Calculated properties

ordered Si₂.₅Ge₀.₅N₄ (Cc, #9) (+2% biaxial strain in the (001) plane, other dimensions held) was studied in GFN1-xTB (tight binding), where its energy relative to the unstrained cell equals 11.35 meV/atom and its mean in-plane stress, positive in tension equals 7.595 GPa.
Within r2SCAN+D3(BJ), LiInS₂ (P3m1, #156) is found to have a formation energy of -1.10 eV/atom.
Within r2SCAN, CrWN2 (Pmm2) (-1% uniaxial strain along [010]) is found to have a density of states within about 0.2 eV of the Fermi level of 0.618 states/eV per atom, a mean Fermi velocity of 3.334 10⁵ m/s, an energy relative to the unstrained cell of 2.025 meV/atom and a uniaxial stress, positive in tension of -6.794 GPa.
Within PBE+SOC, rock salt HfC (Fm-3m, #225) is found to have a density of states within about 0.2 eV of the Fermi level of 0.138 states/eV per atom.
Within r2SCAN, Ag₃SBr (R3, #146) is found to have a formation energy of -0.28 eV/atom.
Within GW (G₀W₀@PBE), ordered Zr₀.₅Ti₀.₅O₂ (I-4m2, #119) (+1% biaxial strain in the (001) plane) is found to have a calculated band gap of 3.63 eV. In the lab, unstrained Zr0.5Ti0.5O2 (alloy, Pbcn) shows a band gap of 3.65 eV (diffuse reflectance at room temperature).
Within rev-vdW-DF2, SnZnO₂ (P3m1, #156) (remark: doubtful: it includes the strain energy of another functional's geometry) is found to have a formation energy of -1.30 eV/atom.
Within PBEsol, MnTe (P63/mmc) (at 1 GPa) is found to have a volume of 21.0 Å³/atom. Measurements on MnTe (P63/mmc) at ambient pressure find a volume of 24.89 Å³/atom (diffraction).
Within WC, AuCo₄GaS₈ (F-43m, #216) (at 4 GPa) is found to have a calculated smallest direct gap of 0.595 eV.
CsTlTiH₆ (P3m1, #156) was studied in PBEsol, where its static dielectric constant equals 24.5.
GeSi9 (I-4) was studied in PBE, where its hole mass (harmonic mean over directions) equals 0.211 m_e.
Within PBEsol, MgZn3S3Se (R3m) (+1.5% uniaxial strain along [1-100], other dimensions held) is found to have an electron effective mass of 0.16 m_e.
Within TPSS, Pb₂TiSnO₆ (Pmm2, #25) is found to have an electron effective mass of 0.58 m_e.
Within PBEsol, Ag2PbZrS4 (C2/m) is found to have a volume of 22.1 Å³/atom.
Within rev-vdW-DF2, Ti2Sn3S10 (C2/m) (+0.75% uniaxial strain along [010]) is found to have a calculated band gap of 0.45 eV.
Within PBE, BaMgTe2O7 (Ama2) (+1.5% uniaxial strain along [100]) is found to have an energy relative to the unstrained cell of 1.721 meV/atom and a uniaxial stress, positive in tension of 2.612 GPa.